HSEsol run on Nb2Cu3 (space group Immm), on the lattice of Nb2Pd3 finished: computed bandgap = 0.00 eV
HSE06 run on Na3GaP2O8 (space group C2/m), on the lattice of Na3InP2O8 finished: computed bandgap = 5.44 eV
HSE06 run on Ag4SiGeS6 (space group Cm) finished: computed bandgap = 1.11 eV
LDA run on intermetallic LuPd (space group Pm-3m), on the lattice of ScPd finished: computed bandgap = 0.00 eV
PBEsol run on intermetallic Mg2NiGa3 (space group Pmm2) finished: computed bandgap = 0.00 eV
HSE06 run on yttrium aluminum oxide YAlO3 (space group R-3c) finished: computed bandgap = 6.82 eV
HSE06 run on scandium aluminum tungsten oxide ScAlWO6 (space group P-31c) finished: computed bandgap = 4.38 eV
r2SCANh run on Ag2CdSnSTe3 (space group Cm), -1% uniaxial strain along [010] finished: computed bandgap = 0.66 eV
rVV10 run on ScTiP (space group P4/nmm) finished: computed bandgap = 0.00 eV
optB88-vdW run on SnSeS4 (space group P2/m), at 2 GPa finished: computed bandgap = 0.66 eV
DD-RSH-CAM run on β-TeO3 finished: computed bandgap = 3.92 eV; vs lab value: band gap 3.25 eV (VF3-type rhombohedral (phase I, beta-TeO3), powder)
PBEsol+DMFT run on titanium hafnium antimonide TiHfSb (space group I4/mmm) finished: computed bandgap = 0.00 eV
B3PW91 run on chalcopyrite AgInS2, -3% biaxial strain in the (001) plane finished: computed bandgap = 1.79 eV; vs lab value: unstrained AgInS2 (chalcopyrite, I-42d): band gap 1.9 eV
r2SCANh run on Ba3SiO (space group Imma) finished: computed bandgap = 0.55 eV; vs lab value: Ba3SiO (orthorhombic inverse perovskite, Pnma): band gap 0.62 eV (ceramic, 300 K, diffuse reflectance)
PBEsol run on Sn7Ge4Si (space group P3m1), +2.4% biaxial strain in the (0001) plane, other dimensions held finished: computed bandgap = 0.00 eV
HISS run on OsSi4P4 (space group P1), -3% uniaxial strain along [010] finished: computed bandgap = 2.29 eV
DD-r2SCANH run on skippenite (Bi2Se2Te), +0.75% biaxial strain in the (0001) plane finished: computed bandgap = 1.15 eV; vs lab value: unstrained Bi2Se2Te (alloy, R-3m): band gap 0.25 eV (ARPES at 10-80 K)
LDA run on WTlOBr4 (space group C2/m), +1.6% biaxial strain in the (100) plane finished: computed bandgap = 0.00 eV
r²SCAN run on KZn2BO3Cl2 (space group R32), +0.75% biaxial strain in the (0001) plane finished: computed bandgap = 4.36 eV; vs lab value: unstrained KZn2BO3Cl2 (R32): optical gap 6.42 eV (UV absorption edge)
HSE06 run on intermetallic PdIn (space group Pm-3m), +0.8% uniaxial strain along [110] finished: computed bandgap = 0.00 eV; vs lab value: unstrained PdIn (B2, Pm-3m): band gap 0 eV (a metal, no gap)
HISS run on WMoSSe3 (space group Pmn2_1) finished: computed bandgap = 1.45 eV
HSE06 run on Ga3BAs4 (space group R3m) finished: computed bandgap = 0.67 eV
r²SCAN run on rubidium strontium thallium chloride RbSrTlCl6 (space group P312), on the lattice of CsSrTlCl6 finished: computed bandgap = 2.97 eV
r²SCAN run on BaIn2Ga2 (space group I4/mmm), +1.2% biaxial strain in the (110) plane finished: computed bandgap = 0.00 eV